Simulation summary

At the r2SCAN+D3(BJ) level, TaMo2S5Se (space group P3m1, trigonal) shows a lowest optical phonon at the zone centre (negative if imaginary) of 22.64 cm⁻¹.
At the HISS level, MnGaGe (space group P4/nmm, tetragonal) (under biaxial strain of -1.2% in the (100) plane) (remark: doubtful) shows a volume of 17.4 Å³/atom.
At the MACE-MPA-0 (machine-learned potential) level, CsLiSe (space group P-6m2, hexagonal) shows an elastic constant C44 of 7.85 GPa, a Poisson's ratio (Hill average) of 0.240, a longitudinal speed of sound in a polycrystal of 3.013 km/s, a transverse speed of sound in a polycrystal of 1.761 km/s and an elastic Debye temperature of 184.2 K.
According to DD-RSH-CAM, InSbSSe2 (space group P3m1, trigonal) (shear strain of +3% between the [11-20] and [1-100] directions) has a calculated smallest direct gap of 0.867 eV.
At the vdW-DF3-opt2 level, MgYNi2Ga2 (space group P-3m1, trigonal) shows a volume of 16.4 Å³/atom.
According to GGA-PBEsol, Al5P2As2Sb (space group I-4m2) (remark: without LO-TO splitting) has a highest zone-center phonon frequency of 429 cm-1.
At the r²SCAN level, TaNO (space group I41md) (-1.5% biaxial strain in the (001) plane) shows a volume of 13.0 Å³/atom. In the lab, unstrained TaNO (P21/c) shows a volume of 10.66 Å³/atom (diffraction).
At the r²SCAN level, LiInSSe (space group I212121) (-3% uniaxial strain along [100]) (remark: without LO-TO splitting) shows a highest zone-center phonon frequency of 365 cm-1.
According to PET-OMAD-S (machine-learned potential), Cd3Zn3S2Te4 (space group Cm, monoclinic) ((001)-plane biaxial strain: +1.5%, cell clamped out of plane) (remark: without LO-TO splitting) has a highest zone-center phonon frequency of 265 cm-1.
At the r²SCAN level, Al2SiSe (space group I-42d, tetragonal) shows an elastic constant C13 of 48.01 GPa, an elastic constant C33 of 103.2 GPa, an elastic constant C44 of 45.75 GPa, a Poisson's ratio (Hill average) of 0.268, a longitudinal speed of sound in a polycrystal of 6.319 km/s and a transverse speed of sound in a polycrystal of 3.560 km/s.
According to PBEsol+D3, Mg4Se3O (space group Pm-3m, cubic) (remark: doubtful: the cell and its end members may not have kept one structure) has an energy of mixing from MgO and MgSe in the Fm-3m structure of 360.6 meV/atom.
According to PET-OMAD-S (machine-learned potential), ordered Sc4ZrZn0.5Hg0.5 (space group I4/mmm, tetragonal) (remark: without LO-TO splitting) has a highest zone-center phonon frequency of 208 cm-1.
At the MACE-MPA-0 (machine-learned potential) level, PbB2HfO6 (space group R-3, rhombohedral) shows a volume of 12.6 Å³/atom.
At the OFR2 level, BeCu2GeTe2Se2 (space group C2, monoclinic) shows an energy of mixing from BeCu2GeTe4 and BeCu2GeSe4 in the I-4 structure of 22.83 meV/atom.
According to GGA-PBEsol, RbLiZnO2 (space group P3m1, trigonal) (constrained to the KLiZnO2 lattice) has a lowest optical phonon at the zone centre (negative if imaginary) of 100.0 cm⁻¹, a mean electronic relative permittivity of 3.862, a long-wavelength refractive index (mean over directions) of 1.965 and a birefringence (extraordinary less ordinary index) of 0.018.
At the HSE06+D3(BJ) level, Al2ZrN2 (space group R-3m, rhombohedral) shows a formation energy of -1.16 eV/atom.